With LDA, we obtain for rutile-type PdF2 [P42/mnm] (started as Pnnm) an atomic volume of 12.8 Å³ per atom. Experimentally, it has a volume of 13.64 Å³/atom (diffraction).
Calculations on BaHgAsF [P4/nmm] (at 3 GPa) with WC yield an atomic volume of 20.9 Å³ per atom.